DFT results

HSE06 run on trigonal CsHKSb in P3m1 (remark: without LO-TO splitting) finished: highest Γ-point phonon frequency = 1723 cm⁻¹
PBEsol run on Cd2HgZn3S6 in P3m1, +1% biaxial strain in the (10-10) plane (remark: without LO-TO splitting) finished: highest Γ-point phonon frequency = 330 cm⁻¹
SevenNet-l3i5 (machine-learned potential) run on trigonal O₆Ru₂Sr in P3̄1m (remark: without LO-TO splitting) finished: highest Γ-point phonon frequency = 579 cm⁻¹; vs measured: highest zone-centre phonon 632.5 cm⁻¹ (layered hexagonal, Ru honeycomb, powder, 300 K, polarized Raman)
rVV10 run on rhombohedral SnS₂ (stannic sulfide) in R3̄m, lattice parameters set to ZrS₂ values (remark: without LO-TO splitting) finished: highest Γ-point phonon frequency = 322 cm⁻¹; vs measured: unstrained SnS2 (P-3m1): highest zone-centre phonon 339 cm⁻¹ (single crystal, room-temperature far-infrared reflectivity)